Simulation summary

* ordered Cd0.8Hg0.2O(100) slab in C2/m, film 14.4 angstroms in thickness: hybrid DFT (HSE06) (remark: doubtful: it includes the strain energy of another functional's geometry) surface energy 1.4 J/m2
* O7V2Y2(110) slab in C2/m, film 5.3 angstroms in thickness: DFT (PBEsol) work function 3.2 eV
* Ag3SbSe3 in R-3, neutral He interstitial, 28-atom cell, from the pure elements: PET-OMat-S (machine-learned potential) formation energy 0.1 eV
* BeZn3Se4 in I-42m, (100) surface, 8.3 Å film: HSEsol electron affinity 4.8 eV
* Mo3S7SeTa in P3m1, P_S (site 3 of 7), substituted fraction x = 1/28: rVV10 density of states within about 0.4 eV of the Fermi level 0.198 states/eV per atom
* C2PSc6Se3 in P-1: r²SCAN+D3(BJ)-ATM density of states within about 0.4 eV of the Fermi level 0.224 states/eV per atom
* CLaSc in Pmmn, neutral N_i, 36-atom cell, μi = μi(pure element): hybrid DFT (HSE06) (remark: doubtful: it includes the strain energy of another functional's geometry) formation energy -2.4 eV
* AuMgY2 in P4/mmm: HISS+SOC computed band gap 0.0 eV
* CrRu2(100) slab in C2/m, film 13.9 angstroms in thickness: MACE-MPA-0 (machine-learned potential) surface energy 2.9 J/m2
* Mg2Sn5(100) slab in P4/mbm, film 5.2 angstroms in thickness: hybrid DFT (HSE06) (remark: doubtful) density of states within about 0.2 eV of the Fermi level 0.434 states/eV per atom
* AgIn5 in I4/mcm, Sn_In (9-fold site), substituted fraction x = 1/20: DFT (r2SCAN) density of states within about 0.4 eV of the Fermi level 0.409 states/eV per atom
* CoCu2(001) slab in I4/mmm, film 5.5 angstroms in thickness: DFT (PBEsol) surface energy 1.8 J/m2
* CaNi2Cu4 in I4/mmm: DFT (PBEsol) density of states within about 0.4 eV of the Fermi level 0.660 states/eV per atom
* ZrS (zirconium monosulfide) in P4/nmm, O_S, substituted fraction x = 1/16: r²SCAN+D3(BJ) density of states within about 0.4 eV of the Fermi level 0.562 states/eV per atom
* HfNb2O9Sr3 in P4/mmm, neutral V_Nb, 30-atom cell, μi = μi(pure element): DFT (r2SCAN) formation energy 6.0 eV
* HfZr3 in Pmm2, neutral Zr vacancy (site 3 of 3), 32-atom cell: DFT (r2SCAN) mean outward shift of the defect site's first shell of neighbours -0.026 Å, largest shift of a host atom 0.057 Å
* CsO3RbSn2 in R-3m, neutral V_Sn, 28-atom simulation cell: DFT-LDA (remark: doubtful: the moment doesn't fit the electron count, so bands are partly filled on this k-mesh) net spin moment of the cell 0.544 μB, largest spin moment on one atom 0.035 μB
* SrAu5Zn in I-4m2, (100) surface, 3.6 Å film: DFT (r2SCAN) mean distance to the nearest neighbour 2.789 Å, distance between the film's outermost nuclei 2.748 Å, shortest distance between two atoms 2.615 Å
* SnSi3S4Te4 in P1: DFT-LDA (remark: doubtful: it includes the strain energy of another functional's geometry) energy of mixing from SiSTe and SnSTe in the P21/c structure 1.060 meV/atom
* Zn2PN3 in Cmc21: r²SCAN+rVV10+SOC computed widest gap near the Fermi level 3.085 eV, computed gap between filled and empty levels 3.085 eV [experimental value: band gap = 4.2 eV (powder, N K-edge X-ray emission and absorption spectroscopy)]
* S2SnTe2Zr in P-3m1, neutral Te_Sn, 24-atom cell, μi = μi(pure element): r²SCAN+D3(BJ) formation energy 0.7 eV
* ordered In0.875Ga0.125Se0.875S0.125 in Pm, neutral O_i, 32-atom cell, μi = μi(pure element): MACE-MPA-0+D3(BJ) (machine-learned potential) formation energy -2.3 eV
* α-quartz GeO2 in P3121: MS2 computed widest gap near the Fermi level 3.873 eV, computed gap between filled and empty levels 3.873 eV [experimental value: band gap = 6.6 eV (hexagonal, quartz type)]
* Ni2SnSb in Pmmn, (001) surface, 13.5 Å film: hybrid DFT (HSE06) (remark: doubtful) work function 4.4 eV
* Co (cobalt metal), (0001) thin film, ca. 10 Å thick, outermost cobalt exchanged for iridium: MS1 density of states within about 0.2 eV of the Fermi level 0.914 states/eV per atom, spin polarisation near the Fermi level -22.14 %, largest spin moment on one atom 1.865 μB
* BaLa2Se3 in P-3m1, (10-10) surface, 15.0 Å film: AM05 computed band gap 0.0 eV
* Br2Cl2FrK2Rb in P2/m: MS1 formation energy -2.0 eV/atom
* Pd9TeY2 in P4/mmm, Zr_Y, substituted fraction x = 1/4: PET-OMAD-S (machine-learned potential) substitution energy -0.1 eV
* AlMg3Zn in C2/m: DFT (r2SCAN) formation energy 0.0 eV/atom
* hexagonal close-packed aluminium, Nb_Al, 2.08% Nb-doped: DFT (r2SCAN) (remark: doubtful: the k-mesh, or the interpolation on it, may be too coarse) density of states within about 0.4 eV of the Fermi level 0.375 states/eV per atom
* As2Cu2Hf in P-3m1: MS1 density of states within about 0.4 eV of the Fermi level 0.200 states/eV per atom
* AlAsO4 in Cmmm, N substituting for O (next to 2 Al and 1 As), 1 in 32: DFT (PBEsol) net spin moment of the cell 1 μB, largest spin moment on one atom 0.602 μB